I9Re2W (P21/m) by r2SCAN+rVV10 → shear modulus G 9 GPa, Young's modulus 23 GPa
Lu3O6Y (R-3) by PBE0 → calculated band-gap energy 6.2 eV
TiW7As2 (Pmma) by r2SCAN → E_f -0.1 eV/atom
Sb(BF4)F4 (Cmcm), (131) surface by r2SCAN+rVV10 → surface formation energy 0.1 J m-2
LiAlGe (F-43m) by r2SCAN → net magnetic moment μ 0.0 Bohr magnetons per atom
CsN10Sr5 (P4/nmm) by r2SCAN+rVV10 → V/N 18 Å³/atom
Ga2TeS (Pmma) by HSE06+D3 → calculated smallest valence-to-conduction band separation at the same k-point 1.42 eV, bandgap calculated with spin–orbit coupling (SOC) 1.23 eV, crystal density 4.99 g/cm^3, energy relative to competing phases 37 meV per atom
Ga2Hg2Ni3 (I4/mmm) by r2SCAN → crystal density 11.80 g/cm^3, energy relative to competing phases 135 meV per atom, cohesion energy 3.07 eV/atom, DOS at the Fermi level 0.39 per eV per atom
HfGe7O16 (Fmmm) by r2SCAN → shear modulus G 138 GPa, Young's modulus 348 GPa
AuClLi2O4Sc2 (01-18) surface (R-3m) by r2SCAN → surface formation energy 0.6 J m-2
C3MoReRh2Ti2 (P63mc) by r2SCAN → incompressibility 276 GPa
Ag18F36GdRh5 (P-1) by r2SCAN → shear modulus G 11 GPa, Young's modulus 30 GPa
Ge3La3Th2 (10-11) surface (P63/mcm) by r2SCAN → surface formation energy 1.0 J m-2
H2Na2TeZn (Pmmn) by r2SCAN+rVV10 → E_f -0.5 eV/atom
BN (boron nitride) (P63mc) by HSE06 → V/N 6 Å³/atom; vs experimental value: BN (F-43m): volume = 5.91 Å³/atom (diffraction)
K2PtTe2 (130) surface (Immm) by r2SCAN+rVV10 → surface formation energy 0.4 J m-2
Sr3P4O13 (strontium tetraphosphate) (P-1) by HSE06 → calculated band-gap energy 7.3 eV
ZnRh4O8 (Imm2) by HSE06 (remark: the magnetic order is undecided) → net magnetic moment μ 0.2 Bohr magnetons per atom
AsBaO6V (P21/c) by r2SCAN → E_f -2.4 eV/atom
CaLu14O48TcW8 (P1) by r2SCAN → V/N 12 Å³/atom
hexagonal GST-225 (P-3m1) by r2SCAN+D4 → crystal density 6.17 g/cm^3, energy relative to competing phases 30 meV per atom, DOS at the Fermi level 0.05 per eV per atom; vs experimental value: density = 6.35 g/cm³ (trigonal, single crystal, X-ray density)
CGa16N14O (P-4m2) by r2SCANh → bandgap calculated with spin–orbit coupling (SOC) 2.22 eV, crystal density 6.10 g/cm^3, energy relative to competing phases 47 meV per atom
SiC (silicon carbide) (I4cm) by HSE06 → calculated band-gap energy 3.3 eV; vs experimental value: SiC (4H, P63mc): band gap = 3.2 eV (indirect)
AgCuReCl6 (P21) by optB86b-vdW → E_f -0.7 eV/atom